* tetragonal In3PAs2 [I-4m2, No. 119]: SevenNet-l3i5 (machine-learned potential) volume 28.6 Å³/atom
* CdHgZnTe3 [Cm]: PET-OMAD-S (machine-learned potential) volume 32.1 Å³/atom
* trigonal SrAs2O6 [P-31m, No. 162]: MS2 volume 12.6 Å³/atom
* tetragonal RbZn4As3 [P4/mmm, No. 123], uniaxial strain ∥ [110]: -0.8%: rev-vdW-DF2 volume 22.8 Å³/atom [experiment: unstrained RbZn4As3 (P4/mmm): volume = 22.52 Å³/atom (200 K, diffraction)]
* MgZn2S3 [P3m1]: DFT (PBEsol) volume 20.3 Å³/atom
* tetragonal Ni2BiBr [P-4m2, No. 115]: DFT (PBE) volume 22.4 Å³/atom
* SnGe4SeTe4 [R3m], -2.4% biaxial strain in the (0001) plane: rVV10 volume 28.8 Å³/atom
* rhombohedral ordered Ge0.125Si0.875 [R3, No. 146], (0001)-plane biaxial strain: +1.6%: GFN1-xTB (tight binding) volume 20.9 Å³/atom
* monoclinic Sn2Ge2SeTe3 [Cm, No. 8], uniaxial strain ∥ [001]: +0.8%: DFT (PBE) volume 29.6 Å³/atom
* trigonal In2GaAsSb2 [P3m1, No. 156], uniaxial strain ∥ [1-100]: +2%: r2SCAN meta-GGA volume 31.2 Å³/atom
* trigonal ordered Ga0.5In0.5Sb [P3m1, No. 156]: MS2 volume 31.3 Å³/atom
* orthorhombic TiW [Cmmm, No. 65]: DFT (PBEsol) volume 15.6 Å³/atom